Task: estimate the r²SCAN result for V3Co (No. 223).
Answer: dω/dP of the highest-frequency phonon 2.5 cm-1/GPa, Gruneisen parameter of the highest phonon mode 1.53, minimum Grüneisen coefficient of vibrational modes with wavenumbers of at least 50 cm-1 0.98 and bulk modulus 228 GPa

Task: estimate the r²SCAN result for olivine Er2ZnS4.
Answer: dω/dP of the highest-frequency phonon 6.8 cm-1/GPa, Gruneisen parameter of the highest phonon mode 1.35, minimum Grüneisen coefficient of vibrational modes with wavenumbers of at least 50 cm-1 -1.2 and bulk modulus 74 GPa

Task: estimate the r²SCAN result for Cu2WO4 (P-1).
Answer: dω/dP of the highest-frequency phonon 1.2 cm-1/GPa, Gruneisen parameter of the highest phonon mode 0.06, minimum Grüneisen coefficient of vibrational modes with wavenumbers of at least 50 cm-1 -1.4 and bulk modulus 45 GPa

Q: What does r²SCAN give for Ti7SiN8 (No. 225)?
A: The dω/dP of the highest-frequency phonon is 3.2 cm-1/GPa, the Gruneisen parameter of the highest phonon mode is 1.41, the minimum Grüneisen coefficient of vibrational modes with wavenumbers of at least 50 cm-1 is 0.91 and the bulk modulus is 287 GPa.

Q: What does r²SCAN give for rhombohedral molybdenum diboride?
A: The dω/dP of the highest-frequency phonon is 4.7 cm-1/GPa, the Gruneisen parameter of the highest phonon mode is 1.59, the minimum Grüneisen coefficient of vibrational modes with wavenumbers of at least 50 cm-1 is 1.12 and the bulk modulus is 309 GPa.
In experiments on it, the bulk modulus is 314 GPa (powder, synchrotron XRD in diamond anvil cell to 24.1 GPa).

Task: estimate the r²SCAN result for SrCu2Sb2 (No. 129).
Answer: dω/dP of the highest-frequency phonon 6.6 cm-1/GPa, Gruneisen parameter of the highest phonon mode 2.33, minimum Grüneisen coefficient of vibrational modes with wavenumbers of at least 50 cm-1 1.4 and bulk modulus 68 GPa

Q: What does r²SCAN give for Ni4Pt (No. 87) (remark: In frozen waves, with the same functional and other k-points, the mode nearest to the one at 147 cm⁻¹ lies at 158, so that frequency is doubtful)?
A: The dω/dP of the highest-frequency phonon is 2.8 cm-1/GPa, the Gruneisen parameter of the highest phonon mode is 2.44 and the bulk modulus is 224 GPa.

Task: estimate the r²SCAN result for NiAs-type niobium monosulfide.
Answer: dω/dP of the highest-frequency phonon 3.9 cm-1/GPa, Gruneisen parameter of the highest phonon mode 1.89, minimum Grüneisen coefficient of vibrational modes with wavenumbers of at least 50 cm-1 1.39 and bulk modulus 185 GPa

Task: estimate the r²SCAN result for CdRh2O4 (No. 227).
Answer: dω/dP of the highest-frequency phonon 4.8 cm-1/GPa, Gruneisen parameter of the highest phonon mode 1.47, minimum Grüneisen coefficient of vibrational modes with wavenumbers of at least 50 cm-1 -0.27 and bulk modulus 189 GPa

Task: estimate the r2SCAN+rVV10 result for GeSb2Te4 (GST124) (No. 160).
Answer: dω/dP of the highest-frequency phonon 1.4 cm-1/GPa, Gruneisen parameter of the highest phonon mode 0.24, minimum Grüneisen coefficient of vibrational modes with wavenumbers of at least 50 cm-1 0.1 and bulk modulus 31 GPa

Task: estimate the r²SCAN result for Sr4HfO6 (No. 167).
Answer: dω/dP of the highest-frequency phonon 5.0 cm-1/GPa, Gruneisen parameter of the highest phonon mode 0.76, minimum Grüneisen coefficient of vibrational modes with wavenumbers of at least 50 cm-1 0.6 and bulk modulus 95 GPa

Task: estimate the r²SCAN result for SmRu2 (P63/mmc).
Answer: dω/dP of the highest-frequency phonon 4.5 cm-1/GPa, Gruneisen parameter of the highest phonon mode 3.04 and bulk modulus 156 GPa

Task: estimate the r²SCAN result for SrCuP (No. 194).
Answer: dω/dP of the highest-frequency phonon 8.3 cm-1/GPa, Gruneisen parameter of the highest phonon mode 2.24, minimum Grüneisen coefficient of vibrational modes with wavenumbers of at least 50 cm-1 0.84 and bulk modulus 71 GPa

Task: estimate the r²SCAN result for Ti2B3 (No. 63).
Answer: dω/dP of the highest-frequency phonon 4.6 cm-1/GPa, Gruneisen parameter of the highest phonon mode 1.24, minimum Grüneisen coefficient of vibrational modes with wavenumbers of at least 50 cm-1 0.96 and bulk modulus 239 GPa

Task: estimate the r²SCAN result for Zr4ON3 (No. 65).
Answer: dω/dP of the highest-frequency phonon 2.7 cm-1/GPa, Gruneisen parameter of the highest phonon mode 1.05, minimum Grüneisen coefficient of vibrational modes with wavenumbers of at least 50 cm-1 -0.4 and bulk modulus 238 GPa

Task: estimate the r²SCAN result for shandite-type Ni3Sn2S2 (R-3m).
Answer: dω/dP of the highest-frequency phonon 3.7 cm-1/GPa, Gruneisen parameter of the highest phonon mode 0.75, minimum Grüneisen coefficient of vibrational modes with wavenumbers of at least 50 cm-1 0.23 and bulk modulus 81 GPa

Task: estimate the r²SCAN result for Ag2HgSiSe2S2 (No. 5).
Answer: dω/dP of the highest-frequency phonon 12.2 cm-1/GPa, Gruneisen parameter of the highest phonon mode 1.17, minimum Grüneisen coefficient of vibrational modes with wavenumbers of at least 50 cm-1 0.0 and bulk modulus 48 GPa

Q: What does r²SCAN give for BaCu2O4 (No. 88)?
A: The dω/dP of the highest-frequency phonon is 5.5 cm-1/GPa, the Gruneisen parameter of the highest phonon mode is 0.89, the minimum Grüneisen coefficient of vibrational modes with wavenumbers of at least 50 cm-1 is 0.16 and the bulk modulus is 110 GPa.

Task: estimate the r²SCAN result for YPt2Ge2 (No. 129) (remark: In frozen waves, with the same functional and other k-points, the mode nearest to the one at 153 cm⁻¹ lies at 163, so that frequency is doubtful).
Answer: dω/dP of the highest-frequency phonon 4.0 cm-1/GPa, Gruneisen parameter of the highest phonon mode 2.24, minimum Grüneisen coefficient of vibrational modes with wavenumbers of at least 50 cm-1 1.4 and bulk modulus 144 GPa

Q: What does r2SCAN+rVV10 give for BiInSe3 (No. 160)?
A: The dω/dP of the highest-frequency phonon is 2.7 cm-1/GPa, the Gruneisen parameter of the highest phonon mode is 0.43, the minimum Grüneisen coefficient of vibrational modes with wavenumbers of at least 50 cm-1 is 0.24 and the bulk modulus is 31 GPa.

Q: What does r²SCAN give for Heusler Cu2TiIn?
A: The dω/dP of the highest-frequency phonon is 3.5 cm-1/GPa, the Gruneisen parameter of the highest phonon mode is 2.13, the minimum Grüneisen coefficient of vibrational modes with wavenumbers of at least 50 cm-1 is 1.93 and the bulk modulus is 134 GPa.

Task: estimate the r²SCAN result for SrZn2Sn2 (No. 11).
Answer: dω/dP of the highest-frequency phonon 6.7 cm-1/GPa, Gruneisen parameter of the highest phonon mode 1.76, minimum Grüneisen coefficient of vibrational modes with wavenumbers of at least 50 cm-1 1.4 and bulk modulus 53 GPa

Task: estimate the r²SCAN result for YPt5Al2 (I4/mmm).
Answer: dω/dP of the highest-frequency phonon 3.0 cm-1/GPa, Gruneisen parameter of the highest phonon mode 1.60, minimum Grüneisen coefficient of vibrational modes with wavenumbers of at least 50 cm-1 1.58 and bulk modulus 190 GPa

Task: estimate the r²SCAN result for Ag2HgGeO4 (No. 42).
Answer: dω/dP of the highest-frequency phonon 7.4 cm-1/GPa, Gruneisen parameter of the highest phonon mode 0.78, minimum Grüneisen coefficient of vibrational modes with wavenumbers of at least 50 cm-1 0.11 and bulk modulus 77 GPa